Within MACE-MPA-0 (machine-learned potential), In2Al5P5As2 in R3m is found to have a lowest zone-center optical phonon frequency (negative if imaginary) of 38.83 cm⁻¹.
Within PET-OMat-S (machine-learned potential), 15R-zinc sulfide (uniaxial [0001] strain of -0.75%) is found to have an atomic volume of 20.1 Å^3/atom. When unstrained ZnS (15-layer polytype, R3m) is measured, the volume is 19.85 Å³/atom (diffraction).
L12 Ni3Ge in Pm-3m was studied in DFT (PBEsol), where its formation energy per atom equals -0.34 eV atom⁻¹. Experimentally, it has a formation enthalpy of -117 kJ/mol, or -0.303 eV/atom.
Within revM06, H4PdO2I2 in Pmna (at 2.5 GPa) is found to have a calculated energy gap of 3.44 eV.